rev-vdW-DF2 run on NbWS4 (P-6m2) finished: volume per atom = 18.7 Å³/atom
r²SCAN run on rhombohedral Ru₄GeSi₃ (R3, No. 146), biaxial ε_∥ = +3%, (0001) plane finished: volume per atom = 14.0 Å³/atom
GGA-PBE run on monoclinic Mn₂FeNi (P2/m, No. 10) (remark: doubtful) finished: volume per atom = 11.3 Å³/atom
GFN1-xTB (tight binding) run on monoclinic Ga₃Al₂P₅ (Cm, No. 8), -2% axial strain in the [100] direction finished: volume per atom = 21.8 Å³/atom
r2SCAN+D3(BJ) run on cubic Ga₃AlN₄ (P4̄3m, No. 215), biaxial ε_∥ = -2%, (001) plane finished: volume per atom = 11.1 Å³/atom
SevenNet-0 (machine-learned potential) run on trigonal Ti₄Al₂CN (P3̄m1, No. 164), biaxial ε_∥ = -0.5%, (0001) plane finished: volume per atom = 13.6 Å³/atom
r²SCAN run on KCu4Se3 (P4/mmm), +2.4% uniaxial strain along [100] finished: volume per atom = 19.6 Å³/atom
PET-OMAD-S (machine-learned potential) run on tetragonal Ba₂ZrPbO₆ (P4/mmm, No. 123), P = 8 GPa finished: volume per atom = 14.4 Å³/atom
CHGNet 0.3.0+D3(BJ) (machine-learned potential) run on cubic lanthanum aluminium oxide, +1.5% axial strain in the [110] direction finished: volume per atom = 10.9 Å³/atom; vs lab value: unstrained LaAlO3 (Pm-3m): volume 11.08 Å³/atom (diffraction)
SCAN run on hexagonal Ca₂AsH (P6̄m2, No. 187), P = 6 GPa finished: volume per atom = 25.0 Å³/atom
SevenNet-0 (machine-learned potential) run on hexagonal Zr₄InAlC₂ (P6̄m2, No. 187) finished: volume per atom = 18.1 Å³/atom
r²SCAN run on orthorhombic HfPtGe₂ (Pmn2₁, No. 31), biaxial ε_∥ = -1%, (001) plane finished: volume per atom = 17.7 Å³/atom
SevenNet-0 (machine-learned potential) run on monoclinic Si₄GeC₂Sn (Pm, No. 6), biaxial ε_∥ = +3%, (100) plane finished: volume per atom = 16.8 Å³/atom
PBE+D3(BJ) run on hexagonal MoReSe₄ (P6̄m2, No. 187), P = 2 GPa finished: volume per atom = 18.7 Å³/atom
r2SCAN+D3(BJ) run on 1T-SnSSe, biaxial ε_∥ = +1%, (0001) plane finished: volume per atom = 24.8 Å³/atom
PET-OMAD-S (machine-learned potential) run on orthorhombic BiNbTe₄ (Imma, No. 74) finished: volume per atom = 32.3 Å³/atom
revPBE run on tellurium-I, -0.8% axial strain in the [11̄00] direction finished: volume per atom = 36.5 Å³/atom; vs lab value: unstrained Te (P3221): volume 33.77 Å³/atom (diffraction)
SevenNet-l3i5 (machine-learned potential) run on BaSrPb2O6 (P4/mmm) finished: volume per atom = 16.2 Å³/atom
GFN1-xTB (tight binding) run on orthorhombic Al₄P₃As (Amm2, No. 38), +2.4% axial strain in the [010] direction finished: volume per atom = 21.6 Å³/atom
r²SCAN run on orthorhombic W₃Ge₂Si₄ (Fmm2, No. 42) finished: volume per atom = 14.0 Å³/atom
PET-OMAD-S (machine-learned potential) run on cubic LiTl₂InF₆ (Fm3̄m, No. 225), +2% axial strain in the [001] direction finished: volume per atom = 14.8 Å³/atom
MACE-MPA-0 (machine-learned potential) run on ZrTi3Si4 (Pmm2), at 15 GPa (remark: doubtful: it relaxed to a cell whose proportions differ from the given one's by over 8%) finished: volume per atom = 13.8 Å³/atom
r²SCAN run on tetragonal Li₂MgSn (P4/mmm, No. 123) finished: volume per atom = 19.1 Å³/atom
MACE-MPA-0 (machine-learned potential) run on orthorhombic Ag₉InSnBi (Amm2, No. 38), +0.75% axial strain in the [100] direction finished: volume per atom = 20.1 Å³/atom
optB88-vdW+U run on tetragonal Ba₂PbHfO₆ (P4/mmm, No. 123) finished: volume per atom = 15.5 Å³/atom
GGA-PBE run on orthorhombic Zr₂Nb₃CN₄ (Immm, No. 71) finished: volume per atom = 11.5 Å³/atom
SevenNet-0 (machine-learned potential) run on cubic Si₅Ge₃ (P4̄3m, No. 215) finished: volume per atom = 21.5 Å³/atom
GGA-PBE run on δ-tungsten mononitride (P6̄m2, No. 187) finished: volume per atom = 10.4 Å³/atom; vs lab value: volume 10.23 Å³/atom (diffraction)
PET-MAD-S 1.6 (machine-learned potential) run on cubic Zr₄C₃N (Pm3̄m, No. 221) finished: volume per atom = 12.9 Å³/atom
r²SCAN run on CsPbI₂Br perovskite (P4/mmm, No. 123) finished: volume per atom = 48.0 Å³/atom; vs lab value: CsPbI2Br (P21/m): volume 48.16 Å³/atom (295 K, diffraction)
MACE-MPA-0+D3(BJ) (machine-learned potential) run on monoclinic La₂YCu₃O₆ (C2/m, No. 12) finished: volume per atom = 17.2 Å³/atom
r²SCAN run on trigonal YLuAl₂O₆ (P3̄m1, No. 164) finished: volume per atom = 11.5 Å³/atom